DFT results

compound & symmetry & experimental value & functional & calculated band gap E$_{g}$ [eV] \\
\hline
Ba$_{2}$CaO$_{3}$ & No. 70 & - & HSE06 & 3.51 \\
CdBeS$_{2}$ & No. 33 & - & GW (G0W0 from HSE06) & 4.27 \\
Sr$_{2}$SiO$_{3}$Cl$_{2}$ & No. 87 & - & HSE06 & 6.69 \\
calcium carbide & No. 139 & - & HSE06 & 2.61 \\
PbGaO(BO3) & Pnma & - & r2SCANh & 4.39 \\
HfTi2N4 & Cmcm & - & HSE06 & 0.00 \\
Lu$_{2}$NiRhO$_{6}$ & No. 14 & - & HSE06 & 1.23 \\
BaMg$_{3}$TiN$_{4}$ & No. 8 & - & r2SCAN & 2.65 \\
Na2HgGeSe4 & I-42m & - & HSE06 & 1.98 \\
Ca$_{3}$YNi$_{8}$ & No. 160 & - & r2SCAN & 0.00 \\
BaTiN2 & P4/nmm & - & evGW0 & 2.01 \\
Mg$_{2}$OsH$_{4}$ & No. 63 & - & r2SCAN+rVV10 & 1.76 \\
Y$_{2}$SeS$_{2}$ & No. 71 & - & r2SCAN & 2.26 \\
scheelite-type barium tungstate & No. 88 & - & GW (G0W0 from HSE06) & 7.67 \\
Pb$_{3}$Ga$_{3}$TaSi$_{2}$O$_{14}$ & No. 150 & - & HSE06 & 4.37 \\
LiCdSb & No. 216 & - & HSE06 & 0.98 \\
SbO$_{2}$(OH) & No. 43 & - & HSE06 & 3.16 \\
wurtz-stannite Ag$_{2}$CdSiS$_{4}$ & - & band gap 2.56 eV (powder, diffuse reflectance) & HSE06 & 2.24 \\
Rb$_{3}$SeF & No. 221 & - & HSE06 & 3.03 \\
cobalt monophosphide & No. 62 & - & r2SCAN & 0.00 \\
Cr2F5 & C2/c & - & r2SCAN & 0.76 \\
Ca$_{2}$MoO$_{4}$ & No. 61 & - & HSE06 & 1.70 \\
Al$_{2}$SiTe & No. 122 & - & HSE06 & 1.59 \\
InGaAsP & Cc & - & r2SCAN+rVV10 & 1.04 \\